First-principles data

| Crystal | Symmetry | measured | Functional | V/N [Å³/atom] |
|---|---|---|---|---|
| rock-salt lithium chloride | Fm-3m | volume 17.00 Å³/atom (diffraction) | PBE+SOC | 17.3 |